Computed values

In2Al2PAs3 in Cmm2, -1.5% biaxial strain in the (001) plane / r2SCAN / energy relative to the unstrained cell 3.696 meV/atom / mean in-plane stress, positive in tension -1.612 GPa
In2S3 in R-3c, rhombohedral, ε = +1.5% along [0001], all other strain components zero / PBEsol / hole mass (harmonic mean over directions) 0.663 m_e / energy relative to the unstrained cell 1.602 meV/atom / uniaxial stress, positive in tension 1.639 GPa
Sr2AsF in R-3m, rhombohedral / SevenNet-l3i5 (machine-learned potential) (remark: doubtful: the cell is unstable against strain in DFT) / elastic constant C11 48.17 GPa / elastic constant C12 39.90 GPa / elastic constant C13 30.21 GPa / elastic constant C33 47.32 GPa / elastic constant C44 13.71 GPa
AuNbN2 in R-3m, rhombohedral / PBEsol / lowest optical phonon at the zone centre (negative if imaginary) 64.46 cm⁻¹
Ti12FeCo3 in C2/m, monoclinic, -3% biaxial strain parallel to (001) / PBEsol / volume 14 Å³ per atom
FeTi2Ga2 in P4/mbm / SevenNet-0 (machine-learned potential) (remark: without LO-TO splitting) / highest zone-center phonon 296 cm⁻¹
MnReIr8 in P4/m, tetragonal, ++− spin pattern / r2SCAN / magnetic moment 0.1 μB per atom
Hg3ZnS2Te2 in P3m1, trigonal, +1.2% biaxial strain parallel to (0001) / LDA / volume 28 Å³ per atom
BaSb3 in P2_1/c, monoclinic / SevenNet-0 (machine-learned potential) / lowest optical phonon at the zone centre (negative if imaginary) 15.35 cm⁻¹
rock-salt TaC in Fm-3m, +1.6% uniaxial strain along [110], other dimensions held / MGGAC / density of states within about 0.2 eV of the Fermi level 0.298 states/eV per atom / mean Fermi velocity 10.08 10⁵ m/s
Au2GeTe3 in Imm2, orthorhombic / PET-OMat-S (machine-learned potential) / lowest optical phonon at the zone centre (negative if imaginary) 21.66 cm⁻¹
V3IrN in Pm-3m, cubic / LDA / volume 11 Å³ per atom
Pd3Co2In2 in C2/m, monoclinic, +3% biaxial strain parallel to (100) / PBEsol / magnetic moment 0.5 μB per atom
Ni3In in P6_3/mmc, hexagonal, +1.5% biaxial strain parallel to (0001) / PBEsol / volume 13 Å³ per atom
Cs2NiBrCl5 in I4mm, tetragonal, +2.4% biaxial strain parallel to (001) / HSE06 / volume 33 Å³ per atom
Rb2Hg3Pb2S8 in P-1, triclinic / r2SCAN / formation energy -0.5 eV per atom
In in I4/mmm, +3% uniaxial strain along [001], other dimensions held / r2SCAN / density of states within about 0.2 eV of the Fermi level 0.409 states/eV per atom / mean Fermi velocity 16.16 10⁵ m/s
Ti6ZnBi2 in P-62m, hexagonal / SevenNet-0 (machine-learned potential) (remark: without LO-TO splitting) / highest zone-center phonon 269 cm⁻¹
W4CoRhAl6 in P-3m1, trigonal / r2SCAN / density 10.54 g/cm³ / mean distance to the nearest neighbour 2.492 Å / lattice constant a 5.024 Å / lattice constant c 7.634 Å / mean distance from the Co site to its 6 nearest neighbours 2.370 Å
MnNi6Sn in P4/mmm / rSCAN / magnetic moment 0.8 μB per atom
Mn2CSb in P6_3/mmc, hexagonal / HISS (remark: doubtful: it relaxed to a cell whose proportions differ from the given one's by over 8%) / density of states within about 0.2 eV of the Fermi level 0.285 states/eV per atom / spin polarisation near the Fermi level 63.46 % / largest spin moment on one atom 4.219 μB
post-perovskite MgGeO3, under 8 GPa / HSE06 / computed smallest direct gap 5.256 eV; vs measured: MgGeO3 (Pbca) at ambient pressure: optical gap 5.68 eV (polycrystal, 295 K, diffuse reflectance)
CaLa2CoBi in Imma, orthorhombic, -1% biaxial strain parallel to (001) / r2SCAN / lattice constant a 7.454 Å / lattice constant b 10.15 Å / lattice constant c 7.661 Å / density 6.710 g/cm³ / mean distance to the nearest neighbour 2.814 Å / shortest distance from Bi to its first shell of neighbours 3.686 Å
SiO2 in P212121, -0.5% biaxial strain in the (001) plane / HSE06 / computed smallest direct gap 7.419 eV; vs measured: unstrained SiO2 (P42/mnm): optical gap 8.75 eV (single crystal, 290 K, optical absorption threshold)